DFT results

At the DFT-LDA level, a (111) film of chromium (Cr) (thickness ~7 Å, V replacing the outermost Cr atoms) shows a WF of 4.04 eV.
At the DFT-LDA level, a Se(Mg)^0 center in a sheet of MgNSe3 (30-atom supercell) (remark: doubtful) shows a WF of 5.20 eV.
According to GGA-PBEsol, a (111) film of LiZn (thickness ~14 Å, Ga replacing the outermost Zn atoms) has a WF of 4.37 eV.
At the GGA-PBE level, a (001) film of vanadium dioxide (VO2) (around 7 Å in thickness) shows a WF of 4.82 eV.
According to r²SCAN, a NbSi3C4(11-20) slab in R3m (film thickness 7.8 Å) has a WF of 4.32 eV.
As measured, the (001) surface of Al (Fm-3m) has a work function of 4.41 eV (fcc, (001) face). At the r²SCAN level, the (001) surface of Al in Fm-3m (4.0 Å film) (remark: doubtful: the result may have an error that comes from the set-up or the analysis) shows a WF of 4.37 eV.
According to r²SCAN, a S(Ge)^0 center (next to 2 S and 4 Se) in a sheet of Ge2TeSSe2 (36-atom supercell) has a WF of 5.49 eV.
At the RPBE level, a NiCu5(100) slab in C2/m (film thickness 18.4 Å) shows a WF of 4.64 eV.
According to DFT-LDA, a Ru2GeSi(001) slab in P21 (film thickness 9.7 Å) has a WF of 4.84 eV.
According to GGA-PBE, the (11-20) surface of CuGaTe2 in R-3m (8.1 Å film) has a WF of 4.77 eV.
Measurements on the (111) surface of Nb (Im-3m) find a work function of 4.36 eV (bcc, single crystal, (111) face). At the GGA-PBE level, the (111) surface of Nb in Im-3m (3.8 Å film) shows a WF of 3.91 eV.
At the RPBE level, a B2 ruthenium aluminide(110) slab (film thickness 10.6 Å) shows a WF of 4.60 eV.
According to GGA-PBE, a Ba3Al2Si2(100) slab in Immm (film thickness 6.4 Å) has a WF of 2.60 eV.
Experimentally, In (I4/mmm) has a work function of 4.12 eV. According to PBE+D3(BJ), a face-centered tetragonal indium(001) slab (film thickness 10.8 Å) has a WF of 4.00 eV.
At the GGA-PBE level, an YIrCoSi2(100) slab in I-4m2 (film thickness 7.9 Å) shows a WF of 4.30 eV.
At the r²SCAN level, a LaGeSi(100) slab in I-4m2 (film thickness 8.6 Å) shows a WF of 3.14 eV.
According to GGA-PBE, a NbRu2Al(110) slab in P4/mmm (film thickness 8.8 Å) has a WF of 4.55 eV.
According to GGA-PBE, a WMoGe2Si2(010) slab in Cmmm (film thickness 16.2 Å) has a WF of 4.32 eV.
At the DFT-LDA level, a CrB-type nickel monoboride(001) slab (film thickness 10.4 Å) shows a WF of 5.54 eV.
At the PW91 level, a NbMoN2(11-20) slab in P-6m2 (film thickness 8.8 Å) shows a WF of 3.88 eV.
At the PBE+D3(BJ) level, a sheet of YCI in C2/m (1 layer) shows a WF of 4.36 eV.
At the GGA-PBE level, a CrMnTe2(10-10) slab in P-3m1 (film thickness 7.1 Å) shows a WF of 4.35 eV.
According to PBEsol+D3(BJ), a Li3Mg2(010) slab in C2/m (film thickness 9.6 Å) has a WF of 3.36 eV.
According to GGA-PBEsol, a (100) film of WGeSi (around 8 Å in thickness) has a WF of 4.91 eV.